HSE06 gives tetragonal Ba2ZrSnO6 [P4/mmm, No. 123] a computed smallest direct gap of 4.359 eV. Measurements on BaZr0.5Sn0.5O3 (alloy, Pm-3m) find a band gap of 4.2 eV (UV-vis diffuse reflectance at room temperature).

PET-OMat-S (machine-learned potential) gives tetragonal NiCo2Ga3 [P4/mmm, No. 123] a formation energy of -0.29 eV per atom.

r2SCAN predicts that rhombohedral Cd2In2O5 [R3m, No. 160] has a lowest optical phonon at the zone centre (negative if imaginary) of 37.11 cm⁻¹.

r2SCAN predicts that β-lead dioxide [P42/mnm, No. 136] (-1.5% strain applied along the [100] axis) (remark: without LO-TO splitting) has a highest zone-center phonon frequency of 643 cm⁻¹. In experiments on unstrained PbO2 (P42/mnm), the highest zone-centre phonon is 653 cm⁻¹ (Raman).

PBEsol predicts that rhombohedral SrCoF6 [R-3m, No. 166] (+2.25% strain applied along the [1-100] axis) (remark: doubtful) has a volume of 12.1 Å³ per atom.

HSE12s+SOC gives orthorhombic ZnCuGaAl [Cmme, No. 67] a computed band gap of 0.00 eV.

PBEsol+DMFT gives tetragonal ZrVSn [I4/mmm, No. 139] a largest lasting moment of a d shell in the paramagnet of 0.451 μB, a largest instantaneous moment of a d shell of 1.992 μB and a mass enhancement of the quasiparticles of 1.344.

PBEsol predicts that rhombohedral NaTlI2 [R3m, No. 160] has a static dielectric constant of 12.6.

PBEsol gives delta′-NbN [P63/mmc] (+1.5% uniaxial strain along [1-100], other dimensions held) a density of states within about 0.2 eV of the Fermi level of 0.213 states/eV per atom, a mean Fermi velocity of 4.701 10⁵ m/s, an energy relative to the unstrained cell of 4.465 meV/atom and a uniaxial stress, positive in tension of 8.909 GPa.

PET-OMat-S (machine-learned potential) gives MgZn4S3Se2 [R3m] (+1.2% uniaxial strain along [1-100]) a volume of 22.3 Å³ per atom.

EAM (force field) gives tetragonal Ag5Al [P4/mmm, No. 123] a lowest optical phonon at the zone centre (negative if imaginary) of 51.52 cm⁻¹.

HSE06 gives tetragonal RhPd2Sn [P4/mmm, No. 123] (with the lattice vectors of RhNi2Sn) a density of states within about 0.2 eV of the Fermi level of 0.572 states/eV per atom and a mean Fermi velocity of 4.347 10⁵ m/s.

CHGNet 0.3.0 (machine-learned potential) predicts that monoclinic Cd3PBrI2 [Pm, No. 6] (+1.5% strain applied along the [010] axis) has an energy relative to the unstrained cell of 0.351 meV/atom and a uniaxial stress, positive in tension of 0.166 GPa.

mBEEF gives cubic CrNb [Pm-3m, No. 221] (with the lattice vectors of TiNb) a density of states within about 0.2 eV of the Fermi level of 1.153 states/eV per atom, a mean Fermi velocity of 3.955 10⁵ m/s, a spin polarisation near the Fermi level of -77.71 % and a largest spin moment on one atom of 1.915 μB.

PET-MAD-S 1.6+D3(BJ) (machine-learned potential) gives tetragonal AuInTe2 [I-42m, No. 121] an elastic constant C44 of 6.76 GPa and a Poisson's ratio (Hill average) of 0.302.

MACE-MPA-0 (machine-learned potential) predicts that body-centered cubic potassium ((001)-plane biaxial strain: +2%, cell clamped out of plane) has an energy relative to the unstrained cell of 1.675 meV/atom and a mean in-plane stress, positive in tension of 0.167 GPa.